Simulation summary

| Formula | Space group | System | experiment | Method | Remark | Result |
|---|---|---|---|---|---|---|
| K2PtI3Br | Amm2 | - | - | DFT-LDA | - | lowest zone-centre optic mode frequency (negative when imaginary) 35.49 cm^-1 |
| tricobalt phosphide (Co3P) | I-4 | - | - | r2SCAN meta-GGA | - | theoretical band gap 0.00 eV |
| Pb3ZrTi2O9 | P4/mmm | at 6 GPa | - | rSCAN | - | conduction-band effective mass 0.76 m0 |
| ordered AlSb0.8As0.2 | R-3m | - | - | PET-OMAD-S (machine-learned potential) | - | lowest zone-centre optic mode frequency (negative when imaginary) 50.07 cm^-1 |
| RuCoPtAl | F-43m | - | - | PET-OMat-S (machine-learned potential) | - | volume 13.8 Å³/atom |
| Mg2LuSbO6 | R3 | - | - | DFT (PBEsol) | without LO-TO splitting | maximum zone-center phonon frequency (no LO-TO splitting) 688 cm^-1 |
| Os3O6Br5Cl | Fmm2 | - | - | rev-vdW-DF2 | - | theoretical band gap 0.00 eV |
| Pb3S2Te | P-3m1 | P-3m1 order with 17% unlike pairs | - | DFT (PBEsol) | - | formation energy per atom -0.48 eV atom⁻¹ |
| Ti3As | Pm-3n | - | - | SOGGA | - | formation energy per atom -0.58 eV atom⁻¹ |
| Pb5SnSe6 | P-3m1 | +1% uniaxial strain along [0001] | - | GFN1-xTB (tight binding) | - | volume 25.4 Å³/atom |
| Rb4KH5 | R-3m | - | - | PBEsol+D3 | - | theoretical E_g (direct) 2.784 eV |
| VTiNbS6 | Cm | -1.5% uniaxial strain along [010] | - | HSE06+D3(BJ) | - | max. atomic spin moment m_s 1.400 μB |
| YHfFe2CGe2 | Cm | at 7.5 GPa | - | r2SCAN meta-GGA | - | d_max from Y to its first coordination shell 2.540 Å; ΔV/V_0 -4.321 % |
| BaSrZr2O6 | Imm2 | +1% uniaxial strain along [100] | - | rigid-ion Morse (force field) | - | energy relative to the unstrained structure 1.019 meV per atom; σ (uniaxial, tension positive) 2.248 GPa |
| Sn2S3 | C2/m | - | - | DFT (PBEsol) | - | reflectance R at λ = 589 nm 28.72 %; index of refraction at 589 nm 3.093; imaginary part of the refractive index at 589 nm 0.777; index of refraction at 193 nm 1.255; imaginary part of the refractive index at 193 nm 2.273 |
| MoRuIrO6 | P-3m1 | at 2 GPa | - | DFT (PBEsol) | - | magnetic moment 0.20 μB/atom |
| ScCoGa5 | P4/mmm | - | - | HISS | - | DOS within ~0.2 eV of E_F 0.217 states/eV per atom |
| WCo2Zn | P4/mmm | - | - | DFT-LDA | - | formation energy per atom -0.10 eV atom⁻¹ |
| Na2VS2F | C2/m | +3.38% shear strain between [010] and [100] | - | DFT (PBEsol) | - | mean nearest-neighbour (NN) spacing 2.353 Å; shortest V–neighbor distance in the first coordination shell 2.384 Å; d_max from V to its first coordination shell 2.410 Å |
| NpAsTe | P4/nmm | +1% uniaxial strain along [001] | - | BEEF-vdW | - | volume 26.2 Å³/atom |
| VMoNi8 | Pmmm | - | - | SevenNet-l3i5 (machine-learned potential) | - | formation energy per atom -0.11 eV atom⁻¹ |
| MnCo4Ga3 | P4/mmm | - | - | r2SCAN meta-GGA | doubtful | magnetic moment 0.60 μB/atom |
| Pt4Cu3 | R3 | - | - | DFT (PBEsol) | - | theoretical band gap 0.00 eV |
| Sc3Ag3VS8 | R-3m | - | - | r2SCAN meta-GGA | - | DOS within ~0.4 eV of E_F 0.366 states/eV per atom; spin polarization near the Fermi level 50.31 %; max. atomic spin moment m_s 1.355 μB |
| EuPtAs2 | Cmcm | - | - | PET-OMat-S (machine-learned potential) | - | lowest zone-centre optic mode frequency (negative when imaginary) 42.33 cm^-1 |
| Rb3NbO4 | I-42m | - | - | r2SCAN meta-GGA | - | conduction-band effective mass 0.58 m0 |
| Cd2Zn6SeSTe6 | Cm | - | - | PBEsol0 | - | theoretical E_g (direct) 2.170 eV |
| CuAg3Si2Se6 | P1 | at 6 GPa | - | DFT (PBEsol) | - | volume 20.2 Å³/atom |
| Y3Ta2N5O2 | I4/mmm | - | - | r2SCAN meta-GGA | doubtful | hole effective mass (harmonic mean over directions) 0.880 m0 |
| Fe5Co2 | C2/m | - | - | PBEsol+DMFT | - | max. long-lived d moment (PM state) 2.000 μB; max. d-shell μ_inst 2.451 μB |
| MgHgZnS3 | P3m1 | - | - | DFT (PBEsol) | - | lattice constant a 3.982 Å; c 9.755 Å; crystal density 4.790 g cm⁻³; mean nearest-neighbour (NN) spacing 2.398 Å |
| titanium monoselenide (TiSe) | Pnma | - | a = 6.462, b = 3.494, c = 6.222 Å (X-ray diffraction, on the paper's own axes) | r2SCAN meta-GGA | - | lattice constant a 6.466 Å; lattice parameter b 3.481 Å; c 6.239 Å; crystal density 6.000 g cm⁻³; mean nearest-neighbour (NN) spacing 2.535 Å; shortest Ti–neighbor distance in the first coordination shell 2.535 Å |